Simulation summary

TiTaC2 [R-3m] (on the lattice of ZrTaC2) was studied in revPBE, where its N(E) within ~0.2 eV of E$_{F}$ equals 0.346 states/eV per atom and its mean Fermi velocity ⟨v$_{F}$⟩ equals 6.022 10⁵ m/s.

the La-Ag compound La$_{3}$Ag [P6$_{3}$/mmc] (at 2 gigapascals) was studied in DFT-PBEsol, where its N(E) within ~0.2 eV of E$_{F}$ equals 1.218 states/eV per atom.

Within TPSS, the hafnium tantalum carbide HfTaC$_{2}$ [P4/mmm] is found to have a N(E) within ~0.2 eV of E$_{F}$ of 0.268 states/eV per atom and a mean Fermi velocity ⟨v$_{F}$⟩ of 8.073 10⁵ m/s.

Within PBE+SOC, the cobalt hafnium niobium silicide Co$_{4}$HfNbSi$_{4}$ [Cmmm] is found to have a N(E) within ~0.2 eV of E$_{F}$ of 0.506 states/eV per atom.

Within DFT (r2SCAN), the platinum nickel silicide PtNi$_{2}$Si$_{6}$ [I4/mmm] (at 4.5 gigapascals) is found to have a N(E) within ~0.2 eV of E$_{F}$ of 0.257 states/eV per atom.

SiSn [Pm] was studied in DFT-PBEsol (remark: doubtful), where its N(E) within ~0.2 eV of E$_{F}$ equals 0.071 states/eV per atom.

the Pd-Fe-Co compound PdFe$_{2}$Co [P-6m2] was studied in DFT-PBEsol, where its N(E) within ~0.2 eV of E$_{F}$ equals 1.267 states/eV per atom, its mean Fermi velocity ⟨v$_{F}$⟩ equals 2.262 10⁵ m/s, its near-E$_{F}$ spin polarization equals -72.36 % and its maximum local spin moment equals 2.682 μB.

Within DFT-PBE, the hafnium tantalum niobium nitride HfTa$_{2}$Nb$_{2}$N$_{5}$ [I4mm] ((001)-plane biaxial strain: +0.75%) (remark: doubtful) is found to have a N(E) within ~0.2 eV of E$_{F}$ of 0.375 states/eV per atom and a strain energy E$_{s}$ of 3.003 meV atom⁻¹.

Within DFT-PBE, Nb3Mo2CN4 [Amm2] (-0.75% biaxial strain in the (001) plane) is found to have a N(E) within ~0.2 eV of E$_{F}$ of 0.211 states/eV per atom, a strain energy E$_{s}$ of 3.001 meV atom⁻¹ and an average in-plane stress (σ$_{xx}$ + σ$_{yy}$)/2 (tensile > 0) of -5.848 GPa.

Within rev-vdW-DF2, PbSi4C3Ge2 [R3m] is found to have a N(E) within ~0.2 eV of E$_{F}$ of 0.181 states/eV per atom.

Within DFT-PBEsol, B2 RuGa [Pm-3m] is found to have a N(E) within ~0.2 eV of E$_{F}$ of 0.894 states/eV per atom, a mean Fermi velocity ⟨v$_{F}$⟩ of 4.820 10⁵ m/s, a shear modulus (VRH average) of 103.0 GPa, a VRH-averaged elastic modulus E of 268.7 GPa, an elastic stiffness constant C$_{11}$ of 330.8 GPa and an elastic stiffness constant C$_{12}$ of 176.8 GPa.

Within MS2, the hafnium titanium carbide HfTiC$_{2}$ [C2/m] is found to have a N(E) within ~0.2 eV of E$_{F}$ of 0.133 states/eV per atom.

Within DFT (r2SCAN), PtMoSe$_{3}$Te [P3m1] is found to have a N(E) within ~0.2 eV of E$_{F}$ of 0.540 states/eV per atom.

the Ti-Co-Al compound TiCo$_{2}$Al [P4/mmm] (uniaxially strained by -4.5% along [001], zero transverse strain) was studied in RPBE, where its N(E) within ~0.2 eV of E$_{F}$ equals 0.440 states/eV per atom, its mean Fermi velocity ⟨v$_{F}$⟩ equals 3.245 10⁵ m/s, its near-E$_{F}$ spin polarization equals 41.86 % and its maximum local spin moment equals 0.533 μB. In experiments on unstrained TiCo2Al (Fm-3m), the ordered moment is 0.35 μB (for Co).

HfZrSiGe [Pm] (+2% (001) biaxial strain, out-of-plane dimension fixed) was studied in WC, where its N(E) within ~0.2 eV of E$_{F}$ equals 0.326 states/eV per atom.

Within DFT-PBE, Li3Zn [I4/mmm] is found to have a N(E) within ~0.2 eV of E$_{F}$ of 0.398 states/eV per atom and a mean Fermi velocity ⟨v$_{F}$⟩ of 8.176 10⁵ m/s.

Within WC, HfV4N5 [I4/m] is found to have a N(E) within ~0.2 eV of E$_{F}$ of 0.529 states/eV per atom.

AgCu2Al [F-43m] was studied in DFT (r2SCAN), where its N(E) within ~0.2 eV of E$_{F}$ equals 0.254 states/eV per atom and its mean Fermi velocity ⟨v$_{F}$⟩ equals 12.93 10⁵ m/s.

Within DFT (LDA), bismuth monotelluride [Fm-3m] (+1.5% (110) biaxial strain, out-of-plane dimension fixed) is found to have a N(E) within ~0.2 eV of E$_{F}$ of 0.788 states/eV per atom, a strain energy E$_{s}$ of 5.171 meV atom⁻¹ and an average in-plane stress (σ$_{xx}$ + σ$_{yy}$)/2 (tensile > 0) of 1.682 GPa.

Within DFT (r2SCAN), beta-NiZn [Pm-3m] is found to have a N(E) within ~0.2 eV of E$_{F}$ of 0.583 states/eV per atom and a mean Fermi velocity ⟨v$_{F}$⟩ of 4.447 10⁵ m/s.

Within PW91, the Cd-Ga compound Cd$_{5}$Ga$_{3}$ [Pmmm] (remark: doubtful) is found to have a N(E) within ~0.2 eV of E$_{F}$ of 0.344 states/eV per atom.

rock-salt hafnium nitride was studied in DFT-PBEsol, where its N(E) within ~0.2 eV of E$_{F}$ equals 0.300 states/eV per atom, its mean Fermi velocity ⟨v$_{F}$⟩ equals 11.04 10⁵ m/s, its isotropically averaged Drude plasma energy equals 9.347 eV and its product of resistivity and electron mean free path, averaged over directions equals 6.491 10⁻¹⁶ Ω m². Experimentally, HfN (Fm-3m) has a plasma energy of 8.01 eV (film, 295 K, Drude-Lorentz fit to published optical spectra).

Within RPBE, the potassium bismuth niobium oxide KBiNb$_{2}$O$_{6}$ [P4/mmm] (at 10 gigapascals) is found to have a N(E) within ~0.2 eV of E$_{F}$ of 0.400 states/eV per atom.

the tantalum niobium vanadium nitride Ta$_{2}$Nb$_{2}$VN$_{5}$ [Imm2] was studied in DFT-PBE, where its N(E) within ~0.2 eV of E$_{F}$ equals 0.426 states/eV per atom.